Computed values

formula & space group & theory & result & measured \\
\hline
CuPt6Fe & P4/mmm & DFT-r2SCAN & saturation magnetic polarisation J_s 0.46 T; electron spin polarisation at ε_F 2 % & CuPt6Fe (alloy, Pm-3m): saturation moment per atom 0.5125 μB (5 K, SQUID magnetization at 5 T) \\
PtNi2Sc5 & I4/mcm & DFT-r2SCAN & unscreened plasma frequency 2.07 eV; rms band velocity at the Fermi level 1.70 ×10⁵ m/s; ρ_0 × λ 21.3 ×10⁻¹⁶ Ω m²; lowest Drude plasma frequency 1.75 eV; Drude plasma energy (maximum over directions) 2.21 eV; ρλ product along the best axis 19.0 ×10⁻¹⁶ Ω m² & - \\
Ti2TeS2 & P21/m & DFT-HSE06 & largest magnitude of the magnetisation integrated over one Ti-centred atomic sphere 0.76 Bohr magnetons & - \\
potassium tetrasilicate & P-1 & r2SCAN shifted to the HSE06 gap & refractive index at 589 nm normal to the bc plane 1.49; refractive index at 46° from [001] at a wavelength of 589 nm 1.49; refractive index at 589 nm in a direction 27° from the b axis 1.50 & - \\
Y10SiSb5 & Pmc21 & r2SCAN+rVV10 & saturation magnetic polarisation J_s 0.034 T; electron spin polarisation at ε_F 0.0 % & - \\
Zn11Ca3 & Immm & DFT-r2SCAN & minimum Zn–Zn interatomic distance 2.55 Å; first-neighbor distance r(Ca–Zn) 3.06 Å & - \\
BaBi(SeO3)2Cl & Cmc21 & DFT-r2SCAN & average net Bader charge per Ba atom 1.67 e; average net Bader charge per Bi atom 2.05 e; average net Bader charge per Se atom 2.05 e; average net Bader charge per Cl atom -0.78 e; average net Bader charge per O atom -1.17 e & - \\
SnFr2BrCl5 & I4mm & r2SCAN+rVV10 & electron density-of-states effective mass 0.55 m_e; electron effective density of states (Nc) at 300 K 1e+19 cm⁻³; energy separation to the next conduction band 3.55 eV; hole effective mass m_p* 2.4 m_e; m*_DOS,h 4.0 m_e; effective density of states for holes at T = 300 K 2e+20 cm⁻³ & - \\
Sr5CaO6 & C2/m & DFT-r2SCAN & volume 16.6 Å³ per atom & - \\
In2Ge3Br8 & C2/m & r2SCAN+rVV10 & hull distance 175 meV per atom; cohesive energy of the solid 2.83 eV atom⁻¹; D_calc 4.23 g/cc & - \\
Zn9Cu2Hf3 & Immm & DFT-r2SCAN & interband imaginary permittivity ε″ at 0.5 eV 87; interband imaginary permittivity ε″ at 0.75 eV 49; interband imaginary permittivity ε″ at 1 eV 36; interband imaginary permittivity ε″ at 1.25 eV 31; interband imaginary permittivity ε″ at 1.5 eV 22; interband imaginary permittivity ε″ at 2 eV 15 & - \\
MnCu2O4 & Fdd2 & r2SCAN+U & principal EFG component V_zz at the Mn site 8.35 ×10²¹ V/m²; η_Q(Mn) 0.02; unsigned quadrupole coupling constant (QCC) of Mn 66.7 MHz; highest NQR transition frequency for Mn 20.0 MHz & - \\
BiAgLi2F6 & R3 & r2SCAN shifted to the HSE06 gap & refractive index extrapolated to infinite wavelength 1.68; high-frequency dielectric constant ε_∞ 2.82; refractive index at 589 nm 1.70; long-wavelength birefringence 0.019; birefringence at 589 nm 0.021; Abbe value 47 & - \\
Sc6Si2BiSe3 & C2/m & DFT-r2SCAN & Sc 3d PDOS at E_F (states/eV/Sc atom) 0.38; Si 3p PDOS at E_F (states/eV/Si atom) 0.081; Bi 6s PDOS at E_F (states/eV/Bi atom) 0.001; Bi 6p PDOS at E_F (states/eV/Bi atom) 0.11; Se 4p PDOS at E_F (states/eV/Se atom) 0.044 & - \\
Rh2FeW & I4/mmm & DFT-r2SCAN & volume 13.8 Å³ per atom & - \\
Nb2Ni2Sn & Cmmm & DFT-r2SCAN & C44 61.9 GPa; C55 62.2 GPa; C66 92.6 GPa & - \\